DFT results

1. InGaAsSb [I212121]: r²SCAN (remark: without LO-TO splitting) highest optical phonon frequency at Γ 233 cm-1
2. ScBi2AsSe4Te2 [Cm]: HSE06+D3(BJ) calculated E_gap 0.90 eV
3. Ca4 Po3 Te1 [#221], +3.6% biaxial strain in the (001) plane, other dimensions held: PBEsol (remark: without LO-TO splitting) highest optical phonon frequency at Γ 162 cm-1
4. Ta5 W1 [#123]: HISS electronic DOS in a window of about ±0.2 eV centered on the Fermi energy 0.825 states/eV per atom
5. In4NAs3 [P3m1], at 4.5 GPa: HISS calculated E_gap 0.00 eV
6. FrScTe2 [P63/mmc]: SG4 (remark: doubtful) mean electronic dielectric constant ε∞ 8.999, long-wavelength refractive index n∞ averaged over polarisation directions 3.000
7. As2 La1 Zn2 [#164]: SevenNet-l3i5 (machine-learned potential) E_form -0.75 eV per atom
8. Ga1 Ni1 Ru1 Sc1 [#216], on the lattice of ScRuNiAl: GAM net magnetization 0.00 Bohr magnetons per atom
9. Br5 Li3 Tl2 [#12]: PBEsol lowest Γ-point phonon frequency excluding acoustic modes (imaginary reported as negative) 29.95 cm-1, mean electronic dielectric constant ε∞ 4.160, long-wavelength refractive index n∞ averaged over polarisation directions 2.040
10. F1 La1 Te1 [#194], on the lattice of LaSeF: PBEsol calculated E_gap 0.51 eV
11. K2TeO4 [I4/mmm]: PBEsol lowest Γ-point phonon frequency excluding acoustic modes (imaginary reported as negative) 131.0 cm-1, mean electronic dielectric constant ε∞ 3.591, long-wavelength refractive index n∞ averaged over polarisation directions 1.895
12. nickel(II) selenide (NiSe) [#166], on the lattice of NiTe: LDA lowest Γ-point phonon frequency excluding acoustic modes (imaginary reported as negative) 89.72 cm-1
13. Ca2 In1 O6 Sb1 [#12], +0.8% biaxial strain in the (100) plane: HSE06 calculated E_gap 3.80 eV; vs experiment: unstrained Ca2 In1 O6 Sb1 (P21/c): band gap = 4.5 eV (powder, diffuse reflectance)
14. O4 Si1 Sn1 [#82]: MACE-MPA-0 (machine-learned potential) V/N 18.6 Å3/atom
15. Cu5 Se1 Zn1 [#123]: PBEsol elastic stiffness constant C33 176.5 GPa, elastic stiffness constant C44 49.08 GPa, isotropic Poisson ratio (VRH) 0.344, aggregate compressional wave velocity VP 4.696 km s⁻¹, vt (polycrystal) 2.290 km s⁻¹, Debye temperature from elastic constants 322.7 K
16. NbSiBi [P4/nmm]: HSE06 elastic stiffness constant C33 206.6 GPa, elastic stiffness constant C44 105.1 GPa, isotropic Poisson ratio (VRH) 0.205, aggregate compressional wave velocity VP 5.181 km s⁻¹, vt (polycrystal) 3.155 km s⁻¹, Debye temperature from elastic constants 387.6 K
17. Ag1 In2 [#225]: PBEsol bulk elastic modulus 58 GPa
18. C1 Si5 [#156], +1.6% biaxial strain in the (0001) plane: HSE06 lowest Γ-point phonon frequency excluding acoustic modes (imaginary reported as negative) 109.2 cm-1
19. In1 Mg3 Pt2 [#123]: SG4 bulk elastic modulus 82 GPa
20. Mg3 O4 Zn1 [#65]: SCAN0 calculated Eg^dir 6.556 eV
21. Cd2 Ga2 S5 [#164], on the lattice of Mg2Ga2S5: PET-OMAD-S+D3(BJ) (machine-learned potential) (remark: without LO-TO splitting) highest optical phonon frequency at Γ 463 cm-1
22. Mg3Sc2O6 [R3m]: LDA calculated Eg^dir 2.727 eV
23. Pt1 S3 Se3 Sn2 [#156], +2.4% uniaxial strain along [0001], other dimensions held: r2SCAN+D3(BJ) ⟨dNN⟩ 2.564 Å, minimum first-shell distance around S 2.438 Å, longest S–neighbour distance in the first coordination sphere 2.587 Å
24. Pt3 S2 [#155]: HSE06 V/N 16.9 Å3/atom